Experiment gives CsCl (CsCl type, Pm-3m) a band gap of 8.3 eV (mostly low-temperature values). When rock-salt cesium chloride [Fm3̄m] is calculated with DFT (LDA), the computed bandgap energy is 4.74 eV.

When MgZnO2 [P-4m2] (-1% biaxial strain in the (100) plane) is calculated with PBE+rVV10L, the CBM effective mass is 0.26 m_0.

When KLaTe2 [R-3m] is calculated with DFT (LDA), the enthalpy of formation is -1.46 eV atom⁻¹.

Measurements on Ti (P63/mmc) at ambient pressure find a volume of 17.66 Å³/atom (diffraction). We ran PET-OMat-S (machine-learned potential) on hexagonal Ti (titanium) [P6/mmm] (external pressure of 12 GPa) and found that its atomic volume is 15.6 A^3/atom.

When rock-salt niobium carbide [Fm3̄m] (+1.6% equibiaxial strain in (001), other strain components zero) is calculated with DFT (r2SCAN), the density of states within about 0.2 eV of the Fermi energy is 0.369 states/eV per atom, the mean Fermi velocity ⟨v_F⟩ is 8.179 10⁵ m/s, the free-carrier plasma energy averaged over all directions is 7.475 eV, the in-plane Drude plasma frequency is 7.464 eV, the Drude plasma energy ħω_p along the c axis is 7.498 eV and the (ρλ)_avg over directions is 7.306 10⁻¹⁶ Ω m².

We ran DFT (r2SCAN) on tetragonal TaRu₂Al [P4/mmm] and found that its lowest zone-center optical phonon frequency (negative if imaginary) is 149.1 1/cm, its ρ_ph(300 K) in the ab plane is 15.76 μΩ cm, its phonon-limited electrical resistivity ρ_c at 300 K is 5.583 μΩ cm, its electron-phonon coupling parameter is 0.062 and its mean free path of electrons at 300 K is 74.95 nm.

When tetragonal LaRuC [P4/nmm] is calculated with DFT-PBEsol (remark: without LO-TO splitting), the ω_max(Γ) is 489 1/cm.

As measured, SnS2 (P-3m1) has a band gap of 2.2 eV (n-type). We ran GW (G0W0@PBE) on berndtite (tin disulfide) [P3̄m1] (-2.25% [11̄00] uniaxial strain, lateral dimensions fixed) (remark: doubtful: the step to a band edge, which was taken from another method's bands, may not hold here) and found that its computed bandgap energy is 1.87 eV.

When tetragonal TiTaCN [P4/mmm] is calculated with DFT (LDA), the atomic volume is 10.0 A^3/atom.

We ran PET-OMat-S (machine-learned potential) on tetragonal Al₃P₂As [I4̄m2] and found that its Voigt–Reuss–Hill shear modulus is 43.91 GPa, its Hill-averaged Young's modulus is 110.7 GPa, its stiffness matrix element C11 is 144.7 GPa, its stiffness matrix element C12 is 30.46 GPa, its stiffness matrix element C13 is 56.77 GPa and its stiffness matrix element C33 is 116.6 GPa.

Experiment gives unstrained Ta3Au (A15, Pm-3n) a band gap of 0 eV (a metal, no gap). We ran DFT-PBE on cubic Ta₃Au [Pm3̄n] (lattice parameters set to Zr₃Au values) and found that its computed bandgap energy is 0.00 eV.

We ran DFT-PBEsol on rhombohedral HfSiC₂ [R3m] ((0001) biaxial strain, ε = +2.4%) and found that its strain-induced change in total energy is 14.82 meV/atom and its average in-plane stress (σ_xx + σ_yy)/2 (tensile > 0) is 7.353 GPa.